First-principles data

With r2SCAN meta-GGA, we obtain for the lead titanium tin oxide PbTi$_{2}$SnO$_{6}$ [Amm2] (+2.4% biaxial strain in the (001) plane) a V/N of 13.3 Å3/atom.
Calculations on BaYAgSSe$_{2}$ [Cmcm] with DFT (PBEsol) yield a V/N of 24.8 Å3/atom.
With PET-OMAD-S (machine-learned potential), we obtain for Zr$_{4}$C$_{3}$O [Cmmm] a V/N of 12.5 Å3/atom.
With HSE06 hybrid DFT, we obtain for Cd$_{2}$Sn$_{2}$AsSb$_{3}$ [C2] (+1.5% uniaxial strain along [100]) a V/N of 33.3 Å3/atom.
With PET-OMat-S+D3(BJ) (machine-learned potential), we obtain for Ga$_{5}$P$_{2}$As$_{2}$Sb [R3m] a V/N of 22.9 Å3/atom.
With PET-MAD-S 1.6 (machine-learned potential), we obtain for magnesium silicofluoride [Fm$\bar{3}$m] a V/N of 12.2 Å3/atom.
Calculations on wurtzite-derived zinc antimony nitride [Cmc2$_{1}$] with DFT (PBEsol) yield a V/N of 12.8 Å3/atom.
Calculations on Mo$_{2}$PtNi intermetallic [Pmmm] with DFT (PBEsol) yield a V/N of 13.9 Å3/atom.
With PET-OMAD-S+D3(BJ) (machine-learned potential), we obtain for the lanthanum aluminum tungsten oxide LaAlWO$_{6}$ [P312] a V/N of 12.9 Å3/atom.
Calculations on MgAu$_{5}$Al intermetallic [P4/mmm] with r2SCAN meta-GGA yield a V/N of 17.8 Å3/atom.
Calculations on the strontium nickel gallium germanide SrNiGaGe$_{2}$ [I4mm] with AM05 yield a V/N of 18.7 Å3/atom.
With r2SCAN meta-GGA, we obtain for Ta$_{2}$Ni$_{3}$Ir intermetallic [R$\bar{3}$m] a V/N of 13.4 Å3/atom.
Calculations on Pd$_{5}$Ag$_{3}$ intermetallic [Cmmm] (+0.8% uniaxial strain along [010]) with DFT (PBEsol) yield a V/N of 15.3 Å3/atom.
With r2SCAN meta-GGA, we obtain for the titanium zirconium carbide TiZrC [P3m1] a V/N of 15.4 Å3/atom.
Calculations on Ge$_{2}$N$_{2}$O [Cmc2$_{1}$] with r2SCAN meta-GGA yield a V/N of 13.9 Å3/atom. Experiment gives it a volume of 13.68 Å³/atom (diffraction).
With DFT (PBEsol), we obtain for PdPtAgGa [I4/mmm] (-2% biaxial strain in the (001) plane) a V/N of 14.8 Å3/atom.
With r2SCAN meta-GGA, we obtain for Na2ZrF6 [P-62m] a V/N of 11.2 Å3/atom. When Na2ZrF6 (P21/c) is measured, the volume is 13.34 Å³/atom (diffraction).
Calculations on Mg6SnO8 [Fm-3m] with r2SCAN+rVV10 yield a V/N of 10.3 Å3/atom.
With DFT (PBEsol), we obtain for the scandium indium aluminum nitride Sc$_{2}$InAlN$_{4}$ [Pm] a V/N of 13.3 Å3/atom.
Calculations on the sodium aluminum gallium telluride Na$_{2}$AlGaTe$_{4}$ [I$\bar{4}$2m] with r2SCAN meta-GGA yield a V/N of 29.3 Å3/atom.
Calculations on CdGaSbS [R3m] with PET-OMAD-S (machine-learned potential) yield a V/N of 26.6 Å3/atom.
With r2SCAN meta-GGA, we obtain for MgWO4 [I41/a] a V/N of 10.9 Å3/atom. In experiments on MgWO4 (P2/c), the volume is 10.98 Å³/atom (diffraction).
With r2SCAN meta-GGA, we obtain for the strontium zirconium oxide Sr$_{6}$ZrO$_{8}$ [Fm$\bar{3}$m] (at 4 GPa) a V/N of 16.8 Å3/atom.
With PBEsol+D3(BJ)-ATM, we obtain for CaCdNH [P6$_{3}$mc] a V/N of 14.0 Å3/atom.
With r2SCAN meta-GGA, we obtain for NaICl2 [R-3m] a V/N of 31.0 Å3/atom.
With PET-MAD-S 1.6 (machine-learned potential), we obtain for MgCdSeS [P1] a V/N of 25.0 Å3/atom.
Calculations on Ni$_{3}$Pb intermetallic [P6$_{3}$/mmc] with HSE06 hybrid DFT yield a V/N of 13.2 Å3/atom.
Calculations on ordered Ge$_{0.5}$Sn$_{2.5}$C [R3m] with DFT (PBEsol) yield a V/N of 21.7 Å3/atom.
With HSE06 hybrid DFT, we obtain for ZrTaFe$_{2}$ intermetallic [P4/mmm] (remark: doubtful) a V/N of 16.7 Å3/atom.
With r2SCAN meta-GGA, we obtain for the hafnium molybdenum titanium nitride HfMoTi$_{2}$N$_{4}$ [Pmmm] a V/N of 10.3 Å3/atom.
Calculations on silver aluminum ditelluride [Pmn2$_{1}$] (+1.6% biaxial strain in the (100) plane) with SCAN+rVV10 yield a V/N of 30.7 Å3/atom. As measured, unstrained AgAlTe2 (I-42d) has a volume of 29.31 Å³/atom (diffraction).
Calculations on Ta$_{3}$ZrW$_{2}$ intermetallic [P4/mmm] with PET-OMat-S (machine-learned potential) yield a V/N of 18.2 Å3/atom.